Calculated properties

LAK gives orthorhombic TiC$_{2}$O$_{6}$ (C222) a theoretical band gap of 3.10 eV. rev-vdW-DF2 predicts that a sheet of monoclinic CuSnO$_{2}$ (Cm) (2 layers) has a theoretical band gap of 0.00 eV. GGA-PBEsol predicts that rhombohedral ZnMg$_{3}$O$_{4}$(11$\bar{2}$0) (R$\bar{3}$m) (6.0 Å film) has a theoretical band gap of 1.45 eV. SCAN predicts that rhombohedral AlRu (R$\bar{3}$m) has a theoretical band gap of 0.00 eV. In the lab, AlRu (Pm-3m) shows a band gap of 0 eV (metallic, no gap). r2SCAN+rVV10 gives a sheet of rhombohedral WSTe (R3m) (2 layers) a theoretical band gap of 0.22 eV. HSE predicts that the (010) surface of Sn2Ge3SeTe4 (Cm) (4.2 Å film) (remark: doubtful: the k-mesh, or the interpolation on it, may be too coarse) has a theoretical band gap of 1.12 eV. PBE+D3(BJ) gives cubic MgO(110) (Fm$\bar{3}$m) (10.5 Å film) a theoretical band gap of 2.01 eV. Experimentally, bulk MgO (Fm-3m) has a band gap of 7.7 eV (direct, optical). HSE06@PBE gives triclinic Pb$_{2}$SeTe(001) (P$\bar{1}$) (21.8 Å film) a theoretical band gap of 0.87 eV. As measured, bulk PbSe0.5Te0.5 (alloy, Fm-3m) has a band gap of 0.3 eV (300 K, optical gap).